compound  symmetry  case  method  calculated VBM–CBM gap [eV]  experiment
cubic barium zirconium oxide  -  -  LDA  3.2  optical gap = 4.76 eV (assuming an indirect gap, at an unstated temperature, from a Tauc plot of transmission, on a single crystal)
Sb2ClBr5  Amm2  -  PBE+D3(BJ)  2.8  -
As2P5I3  Cm  -  r²SCAN+rVV10  0.0  -
Cu2PbO2  C2/c  +2.25% shear deformation between [100] and [010]  LDA  0.4  unstrained Cu2PbO2 (C2/c): band gap = 1.7 eV (powder, optical measurement)
Li2ZrWO6  R3  -  HSEsol  4.4  -
Rb4SnS4  P-43m  -  PBE0@PBE  3.9  -
GaAl2P2As  Imm2  +4.5% shear strain between [001] and [100]  PBE  1.3  -
Al2PAs  P3m1  -  HSE06  2.0  -